When triclinic C$_{14}$H$_{14}$N$_2$S$_3$ in P$\bar{1}$ is calculated with r²SCAN+rVV10, the elastic constant C$_{44}$ is 4.7 GPa, the elastic constant C$_{55}$ is 3.9 GPa, the elastic constant C$_{66}$ is 5.8 GPa, the elastic constant C$_{14}$ is 2.9 GPa, the elastic constant C$_{15}$ is 0.9 GPa and the elastic constant C$_{16}$ is -1.6 GPa.
When TaVGeC in P-6m2 is calculated with r²SCAN, the elastic constant C$_{11}$ is 304 GPa, the elastic constant C$_{12}$ is 136 GPa, the elastic constant C$_{13}$ is 168 GPa, the elastic constant C$_{33}$ is 302 GPa and the elastic constant C$_{44}$ is 169 GPa.
We ran r²SCAN on tetragonal F$_8$Na$_2$U in I4/mmm and found that its elastic constant C$_{11}$ is 39.5 GPa, its elastic constant C$_{12}$ is 11.3 GPa, its elastic constant C$_{13}$ is 20.8 GPa, its elastic constant C$_{33}$ is 97.0 GPa, its elastic constant C$_{44}$ is 14.7 GPa and its elastic constant C$_{66}$ is 3.7 GPa.
We ran r²SCAN on YHfCo2Zn in Imm2 and found that its elastic constant C$_{11}$ is 177 GPa, its elastic constant C$_{12}$ is 90.1 GPa, its elastic constant C$_{13}$ is 92.1 GPa, its elastic constant C$_{22}$ is 185 GPa, its elastic constant C$_{23}$ is 67.3 GPa and its elastic constant C$_{33}$ is 189 GPa.
We ran r²SCAN+rVV10 on Sr3Ca3TiS8 in R-3m and found that its elastic constant C$_{11}$ is 96.6 GPa, its elastic constant C$_{12}$ is 28.9 GPa, its elastic constant C$_{13}$ is 35.5 GPa, its elastic constant C$_{33}$ is 99.3 GPa, its elastic constant C$_{44}$ is 42.4 GPa and its elastic constant C$_{14}$ is -9.8 GPa.
When Pd3Cu7 in C2/m is calculated with r²SCAN, the elastic constant C$_{11}$ is 263 GPa, the elastic constant C$_{12}$ is 143 GPa, the elastic constant C$_{13}$ is 104 GPa, the elastic constant C$_{22}$ is 216 GPa, the elastic constant C$_{23}$ is 151 GPa and the elastic constant C$_{33}$ is 255 GPa.
We ran r²SCAN on BaSr in Cmmm and found that its elastic constant C$_{11}$ is 14.0 GPa, its elastic constant C$_{12}$ is 9.2 GPa, its elastic constant C$_{13}$ is 8.5 GPa, its elastic constant C$_{22}$ is 19.1 GPa, its elastic constant C$_{23}$ is 2.4 GPa and its elastic constant C$_{33}$ is 19.9 GPa.
We ran r²SCAN on monoclinic AuO$_6$Se$_2$Sr in C2/c and found that its elastic constant C$_{11}$ is 44.3 GPa, its elastic constant C$_{12}$ is 29.4 GPa, its elastic constant C$_{13}$ is 30.8 GPa, its elastic constant C$_{22}$ is 104 GPa, its elastic constant C$_{23}$ is 59.7 GPa and its elastic constant C$_{33}$ is 86.8 GPa.
We ran r²SCAN+rVV10 on LaMnSe3 in P21/c and found that its elastic constant C$_{44}$ is 24.8 GPa, its elastic constant C$_{55}$ is 25.7 GPa, its elastic constant C$_{66}$ is 20.4 GPa, its elastic constant C$_{15}$ is -2.1 GPa, its elastic constant C$_{25}$ is -6.9 GPa and its elastic constant C$_{35}$ is -0.7 GPa.
We ran r²SCAN+rVV10 on tetragonal GeLa$_8$P$_5$ in I$\bar{4}$ and found that its elastic constant C$_{11}$ is 127 GPa, its elastic constant C$_{12}$ is 34.8 GPa, its elastic constant C$_{13}$ is 41.3 GPa, its elastic constant C$_{33}$ is 130 GPa, its elastic constant C$_{44}$ is 30.0 GPa and its elastic constant C$_{66}$ is 28.4 GPa.
When tetragonal Au$_5$Co in P4/mmm is calculated with r²SCAN, the elastic constant C$_{11}$ is 206 GPa, the elastic constant C$_{12}$ is 119 GPa, the elastic constant C$_{13}$ is 138 GPa, the elastic constant C$_{33}$ is 167 GPa, the elastic constant C$_{44}$ is 27.9 GPa and the elastic constant C$_{66}$ is 12.5 GPa.
We ran r²SCAN on hcp Mg in P6$_3$/mmc and found that its elastic constant C$_{11}$ is 69.1 GPa, its elastic constant C$_{12}$ is 29.7 GPa, its elastic constant C$_{13}$ is 21.3 GPa, its elastic constant C$_{33}$ is 75.6 GPa and its elastic constant C$_{44}$ is 22.7 GPa. In experiments on Mg (P63/mmc), the C11 is 59.7 GPa (hcp, single crystal, 298 K), the C12 is 26.2 GPa (experimental value quoted from the AIP Handbook), the C13 is 20.8 GPa (single crystal), the C33 is 61.6 GPa (single crystal, 298 K) and the C44 is 16.4 GPa (single crystal, 298 K).
When CaMoF5 in P21/c is calculated with r²SCAN+U, the elastic constant C$_{11}$ is 40.9 GPa, the elastic constant C$_{12}$ is 50.4 GPa, the elastic constant C$_{13}$ is 24.8 GPa, the elastic constant C$_{22}$ is 95.1 GPa, the elastic constant C$_{23}$ is 32.5 GPa and the elastic constant C$_{33}$ is 87.8 GPa.
We ran r²SCAN on triclinic MoTi$_6$V$_2$ in P$\bar{1}$ and found that its elastic constant C$_{24}$ is 0.6 GPa, its elastic constant C$_{25}$ is 3.1 GPa, its elastic constant C$_{26}$ is -2.6 GPa, its elastic constant C$_{34}$ is 1.1 GPa, its elastic constant C$_{35}$ is -1.9 GPa and its elastic constant C$_{36}$ is -3.0 GPa.
We ran r²SCAN on cubic Rh$_3$Sn in Pm$\bar{3}$m and found that its elastic constant C$_{11}$ is 268 GPa, its elastic constant C$_{12}$ is 201 GPa and its elastic constant C$_{44}$ is 119 GPa.
When triclinic C$_{16}$H$_{20}$NiO$_{10}$ in P$\bar{1}$ is calculated with r²SCAN+rVV10, the elastic constant C$_{44}$ is 6.9 GPa, the elastic constant C$_{55}$ is 33.5 GPa, the elastic constant C$_{66}$ is 8.8 GPa, the elastic constant C$_{14}$ is -5.9 GPa, the elastic constant C$_{15}$ is 24.9 GPa and the elastic constant C$_{16}$ is -5.1 GPa.